First-principles data

Within MACE-MPA-0 (machine-learned potential), Pd1 Pt1 Si2 (Pmn2_1) is found to have a volume of 15 Å³ per atom.
Within PBEsol+D3, CaIn (Pm-3m) is found to have a theoretical band gap of 0.0 eV.
Ag8 Al1 Cu7 (P3m1) was studied in DFT (PBE) (remark: doubtful), where its density of states within about 0.4 eV of the Fermi level equals 0.291 states/eV per atom.
Experimentally, WSeS (P3m1) has an optical gap of 1.9 eV (film, 1 layer, 0 K, photoluminescence). WSeS (P-3m1) (+2.4% uniaxial strain along [1-100]) was studied in HSE06@PBE, where its theoretical band gap equals 1.2 eV.
Within MACE-MPA-0 (machine-learned potential), BaGeF6 (barium hexafluorogermanate) (R-3m) (+2.4% biaxial strain in the (0001) plane) is found to have an energy relative to the unstrained cell of 4.578 meV/atom and a mean in-plane stress, positive in tension of 1.915 GPa.
Experimentally, AlN (P63mc) has a volume of 10.43 Å³/atom (diffraction). AlN (aluminum nitride) (F-43m) was studied in DFT (r2SCAN), where its volume equals 10 Å³ per atom.
Within DFT (PBE), Ce1 O4 Y3 (Amm2) (at 15 GPa) is found to have a spin polarisation near the Fermi level of -46.33 %.
In experiments on CdS (greenockite, P63mc), the formation enthalpy is -161.9 kJ/mol (298.15 K). Within DFT (PBE), CdS (cadmium sulphide) (P6_3mc) is found to have an energy of formation of -0.7 eV per atom.